Q: What does r2SCAN give for the (110) surface plane of Y7Ga16Sb (yttrium gallium antimonide) (space group Cm)?
A: The surface energy per unit area is 1.0 J m⁻².

Q: What does a search for hops corrected in HSE06 (with a learned potential, which alone relaxed some or all structures) give for SrCa3Mn8O16 (space group Pm)?
A: The HSE06 migration energy for vacancy-mediated Ca diffusion along the most favorable pathway is 1.40 eV.

Task: estimate the r2SCAN result for BeGeAs2 (space group Pna21).
Answer: mass per unit volume 4.86 g/cm3, formation energy with respect to competing phases 14 meV/atom and energy of cohesion 3.59 eV per atom

Q: What does r2SCAN+rVV10 give for GaCuCOCl4 (space group P-1)?
A: The total magnetic moment per atom is 0.0 μ_B/atom.

When In2CdSe4 (P-42m) is measured, the smallest direct gap is 1.72 eV (photocurrent spectral response in a photoelectrochemical cell).
Task: estimate the r2SCAN+rVV10 result for spinel In2CdSe4 (space group Fd-3m).
Answer: calculated Eg^dir 0.92 eV

Q: What does r2SCAN give for the Ni-Al compound Ni7Al (space group Fm-3m)?
A: The bulk modulus B is 195 GPa.

As measured, BeAl2O4 (chrysoberyl, Pnma) has a band gap of 9.0 eV (single crystal).
Task: estimate the G0W0 from r2SCAN result for BeAl2O4 (beryllium aluminum oxide) (space group Fd-3m) (start: r²SCAN).
Answer: smallest vertical quasi-particle gap at the G₀W₀ level with an r²SCAN reference 10.24 eV and offset of the smallest direct gap above the band gap in G0W0 starting from r2SCAN 0.00 eV

Q: What does r2SCAN+rVV10 give for Ge4As2Te7 (space group R-3m)?
A: The enthalpy of formation is 0.0 eV per atom.

Q: What does r2SCAN give for Sc9Co4Ga3 (space group P4/mmm)?
A: The enthalpy of formation is -0.4 eV per atom.

Q: What does r2SCAN give for Ra5Hf12N18 (radium hafnium nitride) (space group P-31m)?
A: The enthalpy of formation is -1.6 eV per atom.

Task: estimate the r2SCAN+rVV10 result for CoNiZnGa5 (space group Pmn21).
Answer: mass per unit volume 7.34 g/cm3, formation energy with respect to competing phases 33 meV/atom, energy of cohesion 3.55 eV per atom and DOS at EF 0.20 per eV per atom

Experiment gives Fe2O3 (α, corundum, R-3c) an ordered moment of 5 μB (for Fe, approximate, neutron diffraction). Experiment gives Fe2O3 (γ) a saturation magnetisation of 0.52 T (298 K).
Task: estimate the r2SCAN+U+rVV10 result for Fe2O3 (space group C2/m).
Answer: largest local moment 3.90 μB, spontaneous magnetization 0.00 T and energy by which FM order is favored over the best competing order -261 meV per magnetic atom

Q: What does HSE06 give for La3AsS3 (space group R3c)?
A: The calculated Eg is 1.4 eV.

Task: estimate the r2SCAN result for BaNdCdPSe2 (space group Cmcm).
Answer: enthalpy of formation -1.6 eV per atom

Q: What does BEEF-vdW, on RPBE's structures give for the (113) surface of HfTi2ZnGa6Al2 (space group Pmmm) (slab: large)?
A: The E_ads(H) from BEEF-vdW is -0.32 eV, the E_ads(N) from BEEF-vdW is -0.90 eV and the hydrogen adsorption energy minus nitrogen adsorption energy with the BEEF-vdW functional is 0.58 eV.

Task: estimate the HSEsol result for Mg3Te2Se (space group Cc).
Answer: calculated Eg 3.1 eV